## Be$_2$GaPTe$_2$ [#156]
HSE06 results
calculated bandgap: 2.02 eV

## La2Se3 [Pnma]
HSE06 results
calculated bandgap: 1.32 eV
lab value: La2Se3 (I-43d): band gap 2.3 eV

## BaLu$_2$O$_4$ [#11]
HSE06 results
calculated bandgap: 4.78 eV

## CaPd$_2$Cd [#63]
r²SCAN results
calculated bandgap: 0.00 eV

## double perovskite strontium zinc tungstate [#14]
DD-r2SCANH with spin-orbit coupling results
calculated bandgap: 5.30 eV

## CsNaGa2Te4 [I422]
HSEsol results
calculated bandgap: 1.36 eV

## Cs$_2$K$_4$AsP [#123]
r2SCAN+rVV10 results
calculated bandgap: 1.73 eV

## hexasulfur dichloride [#5]
r2SCAN+D4 results
calculated bandgap: 2.05 eV

## RbNaZnS$_2$ [#15]
HSEsol results
calculated bandgap: 3.40 eV

## KAg$_4$F$_4$ [#65], ISPIN = 1
r²SCAN results
calculated bandgap: 0.00 eV

## BaBi$_2$O$_4$ [#194]
r2SCANh results
calculated bandgap: 3.38 eV

## lutetium sulfide [#167]
HSE06 results
calculated bandgap: 3.49 eV
lab value: band gap 3.44 eV (295 K, optical absorption edge)

## ZnC2O4 [C2/m]
HSE06 results
calculated bandgap: 3.81 eV

## Mg$_2$AsN$_3$ [#36]
r²SCAN results
calculated bandgap: 3.26 eV

## CdSbO$_3$ [#146]
HSE06 results
calculated bandgap: 2.23 eV

## K$_2$BaSrSb$_2$ [#187]
DD-RSH-CAM with spin-orbit coupling results
calculated bandgap: 1.04 eV